Simulation summary

SrPt3Si2 (P6/mmm, #191) was studied in r2SCAN, where its a-axis lattice constant equals 5.699 Å, its c equals 3.752 Å, its density equals 11.47 g/cm^3 and its nearest-neighbor distance averaged over all atoms equals 2.628 Å.
Within r2SCAN, SnSi5C6 (P1) is found to have an orientationally averaged effective hole mass (harmonic average) of 0.434 m_e, an arithmetic mean of the Voigt and Reuss shear moduli of 147.9 GPa, an E_VRH of 351.6 GPa, a max. Γ phonon freq. (computed cell) of 907.5 cm-1, an E_mix (ref. SiC and SnC, both Imm2) of 63.98 meV atom⁻¹ and a Hill-averaged Poisson ratio of 0.189.
Within SevenNet-0 (machine-learned potential), Mn2PtGe (P4/mmm, #123) (ε_[100] = -1.2%, uniaxial) (remark: without LO-TO splitting) is found to have a top zone-centre optical mode of 191 cm-1.
Within r2SCAN, ordered CsVTe0.5S0.5Se2 (P1, #1) is found to have a ΔEf of -0.97 eV per atom.
Y2Te3 (Fddd) was studied in MACE-MPA-0 (machine-learned potential), where its volume per atom equals 36.1 Å³ per atom.
Within r2SCAN, BaZnO2 (Cmcm) (at 8 GPa) is found to have a volume per atom of 14.5 Å³ per atom. In experiments on BaZnO2 (P3121) at ambient pressure, the volume is 17.00 Å³/atom (diffraction).
Within HSE06, AgAlTe2 (silver aluminium telluride) (P42/m, #84) is found to have a wavenumber of the lowest-lying optical phonon at the Brillouin zone centre (negative if imaginary) of 30.17 cm-1.
Ag5Cu3 (P4/mmm, #123) (uniaxial ε_[110] = +1.5%, ε⊥ = 0) was studied in EAM (force field), where its wavenumber of the lowest-lying optical phonon at the Brillouin zone centre (negative if imaginary) equals 48.81 cm-1.
SrZnO2 (strontium zinc oxide) (Pnma, #62) was studied in PBEsol (remark: without LO-TO splitting), where its top zone-centre optical mode equals 630 cm-1.
KTlInTaSe4 (I222, #23) was studied in PET-OMAD-S (machine-learned potential), where its ΔEf equals -0.68 eV per atom.
Within PBEsol, HfVInC (P-3m1, #164) is found to have an elastic stiffness coefficient c33 of 251.9 GPa, an elastic stiffness coefficient c44 of 97.85 GPa, a Hill-averaged Poisson ratio of 0.224, an isotropic aggregate VP of 5.309 km/s, a polycrystalline transverse sound velocity of 3.167 km/s and a θD^el of 421.4 K.
YAl2GaN4 (Pm, #6) was studied in r²SCAN+SOC, where its volume per atom equals 12.4 Å³ per atom.